Li2GeF6 (P-31m, no. 162), on the lattice of Li2SnF6 | HSE06+BSE | EB of the lowest-lying direct exciton: 3.021 eV | photon energy of the first optically allowed exciton resonance: 6.139 eV | n_BSE(589 nm): 1.501
BaGaBO3F2 (P6_3/m, no. 176) | HSE06+BSE | EB of the lowest-lying direct exciton: 0.974 eV | n_BSE(589 nm): 1.759
Ca4LaB3O10 (Cm) | G0W0+BSE (remark: doubtful) | EB of the lowest-lying direct exciton: 0.822 eV | photon energy of the first optically allowed exciton resonance: 6.117 eV | n_BSE(589 nm): 1.764
TlPF6 (R-3m, no. 166) | G0W0+BSE | EB of the lowest-lying direct exciton: 1.476 eV | photon energy of the first optically allowed exciton resonance: 8.142 eV | n_BSE(589 nm): 1.520
beta-Zn2P2O7 (C2/m, no. 12) | HSE06+BSE | EB of the lowest-lying direct exciton: 0.794 eV | n_BSE(589 nm): 1.732
CaClI (C2/m, no. 12) | HSE06+BSE | EB of the lowest-lying direct exciton: 1.037 eV | photon energy of the first optically allowed exciton resonance: 4.526 eV | n_BSE(589 nm): 1.993
Cs3SeO4H (P-43m, no. 215), on the lattice of Cs3SO4H | HSE06+BSE | EB of the lowest-lying direct exciton: 0.674 eV | n_BSE(589 nm): 1.763
NaBaTeF (P4/nmm) | G0W0+BSE | EB of the lowest-lying direct exciton: 0.486 eV | n_BSE(589 nm): 2.146
BaSeO4 (I4_1/amd, no. 141), on the lattice of SrSeO4 | G0W0+BSE | EB of the lowest-lying direct exciton: 1.852 eV | n_BSE(589 nm): 1.717
BaCO3 (Ama2, no. 40) | HSE06+BSE | EB of the lowest-lying direct exciton: 2.320 eV | n_BSE(589 nm): 1.729 [lab value: BaCO3 (aragonite type, Pnma): refractive index = 1.62 (average over the principal directions)]
KAuC2 (P42/mmc) | G0W0+BSE | EB of the lowest-lying direct exciton: 0.725 eV | photon energy of the first optically allowed exciton resonance: 3.067 eV | n_BSE(589 nm): 2.273
CaO | HSE06+BSE | EB of the lowest-lying direct exciton: 0.488 eV | photon energy of the first optically allowed exciton resonance: 5.198 eV | n_BSE(589 nm): 2.037 [lab value: refractive index = 1.84 (NaCl type, average over various wavelengths)]
Ba2ZnO2Br2 (C2/m, no. 12) | HSE06+BSE | EB of the lowest-lying direct exciton: 0.711 eV | n_BSE(589 nm): 2.059
perovskite KZnF3 | HSE06+BSE | EB of the lowest-lying direct exciton: 1.129 eV | n_BSE(589 nm): 1.551 [lab value: refractive index = 1.53 (at 589 nm)]
fluorite-type SrCl2 (Fm-3m), -1.2% biaxial strain in the (111) plane | G0W0+BSE | EB of the lowest-lying direct exciton: 0.766 eV | n_BSE(589 nm): 1.793 [lab value: unstrained SrCl2 (Fm-3m): refractive index = 1.65 (at 589 nm)]
NaLi3Cl3Br (Pm-3m, no. 221) | HSE06+BSE | EB of the lowest-lying direct exciton: 0.748 eV | photon energy of the first optically allowed exciton resonance: 6.197 eV | n_BSE(589 nm): 1.881
YNaSTe (R3m) | HSE06+BSE | EB of the lowest-lying direct exciton: 0.519 eV | photon energy of the first optically allowed exciton resonance: 2.431 eV
Lu2CN2O2 (P6_3/mmc, no. 194) | HSE06+BSE (remark: doubtful) | EB of the lowest-lying direct exciton: 0.704 eV | n_BSE(589 nm): 1.999
NaCaScF6 (P3, no. 143) | HSE06+BSE | EB of the lowest-lying direct exciton: 2.314 eV | photon energy of the first optically allowed exciton resonance: 7.007 eV | n_BSE(589 nm): 1.635
hexagonal Y2O3 (P-3m1, no. 164), at 8 GPa | HSE06+BSE | EB of the lowest-lying direct exciton: 0.627 eV | n_BSE(589 nm): 2.200 [lab value: Y2O3 (Ia-3) at ambient pressure: refractive index = 1.87 (at 5000 nm)]
SrP2O6 (C2/m, no. 12) | HSE06+BSE | EB of the lowest-lying direct exciton: 1.036 eV | photon energy of the first optically allowed exciton resonance: 5.880 eV | n_BSE(589 nm): 1.819 [lab value: SrP2O6 (amorphous): refractive index = 1.5614 (at 546 nm, metaphosphate glass)]
LiH3S2 (C2/m, no. 12) | HSE06+BSE | EB of the lowest-lying direct exciton: 1.026 eV | photon energy of the first optically allowed exciton resonance: 4.239 eV | n_BSE(589 nm): 2.010
YO2 (Immm, no. 71) | HSE06+BSE | EB of the lowest-lying direct exciton: 2.166 eV | n_BSE(589 nm): 1.999
CsHF (C2/m), at 4.5 GPa | HSE06+BSE | EB of the lowest-lying direct exciton: 1.051 eV | n_BSE(589 nm): 1.675
RbNa2NbO4 (I-42m) | HSE06+BSE | EB of the lowest-lying direct exciton: 1.464 eV | photon energy of the first optically allowed exciton resonance: 4.626 eV | n_BSE(589 nm): 1.808
MgCN2 (R-3m, no. 166) | G0W0+BSE | EB of the lowest-lying direct exciton: 1.514 eV | n_BSE(589 nm): 1.869
Rb2PbSe2O8 (R-3m, no. 166) | HSE06+BSE | EB of the lowest-lying direct exciton: 1.551 eV | photon energy of the first optically allowed exciton resonance: 4.091 eV | n_BSE(589 nm): 1.923
CsNaSeF6 (P312, no. 149), +1% biaxial strain in the (0001) plane | HSE06+BSE | EB of the lowest-lying direct exciton: 2.428 eV | photon energy of the first optically allowed exciton resonance: 3.401 eV | n_BSE(589 nm): 1.628
Ag2MgHgF6 (R3, no. 146), on the lattice of Na2MgHgF6 | G0W0+BSE | EB of the lowest-lying direct exciton: 0.939 eV | n_BSE(589 nm): 1.709
HfSnO4 (P2_1/m, no. 11) | HSE06+BSE | EB of the lowest-lying direct exciton: 0.896 eV | n_BSE(589 nm): 1.837
Al2O3 (P6_3/mmc, no. 194) | HSE06+BSE | EB of the lowest-lying direct exciton: 0.523 eV | photon energy of the first optically allowed exciton resonance: 5.714 eV | n_BSE(589 nm): 1.734 [lab value: Al2O3 (R-3c): exciton binding = 0.13 eV (from a model of the critical points, by vacuum ultraviolet spectroscopy); Al2O3 (phase not stated): refractive index = 1.77 (artificial alumina, 99.98% pure)]
Mg2HfO4 (Pbam, no. 55) | HSE06+BSE | EB of the lowest-lying direct exciton: 0.729 eV | photon energy of the first optically allowed exciton resonance: 5.339 eV | n_BSE(589 nm): 1.934